Ti₈C₃N [C222] / AM05 / calculated Eg 0.00 eV
Al2TeSe [R3m] / PBE+SOC / calculated Eg 0.90 eV
GeSn₂N₄ [P2₁/m] / AM05 / calculated Eg 0.62 eV
α-quartz silica / PBE / calculated Eg 5.85 eV; vs measured: band gap 9.0 eV (quartz, approximate)
Zr2Co2BiSb [P-4m2] / rSCAN / calculated Eg 1.12 eV
K₂HCl(112̄0) slab [R3̄m], d_slab = 8.6 Å / PBE / calculated Eg 2.96 eV
AlH₃ (aluminum hydride) [Pnnm] / HSE06@PBE / calculated Eg 4.23 eV; vs measured: AlH3 (R-3c): optical gap 3.72 eV (powder, UV-vis diffuse reflectance absorption edge)
HfMo₂S₆, nanosheet / AM05 / calculated Eg 0.00 eV
MgZnO₂, (110) slab, thickness ≈ 8 Å, indexed as {100} in the underlying cubic cell, Sn substituted for the outermost Zn / HSE06@PBE / calculated Eg 3.11 eV
Bi₄AsTe₄Br [C2/m] / LDA / calculated Eg 0.00 eV
Ni₂AlAs(010) slab [Pmc2₁], d_slab = 5.7 Å / optB88-vdW / calculated Eg 0.00 eV
AlSb (aluminum antimonide) / LDA / calculated Eg 1.19 eV; vs measured: band gap 1.6 eV (zincblende, 0 K)
CdHgS₂ [P3m1] / HSE06@PBE / calculated Eg 1.05 eV
Ni (nickel), (111) slab, thickness ~12 Å, Cu replacing the outermost Ni atoms / PBEsol / calculated Eg 0.00 eV
InGa2Al3P6 [P31m] / PBE+D3(BJ) / calculated Eg 1.55 eV
HfSnGe2Si2N8 [P1] / LDA / calculated Eg 1.56 eV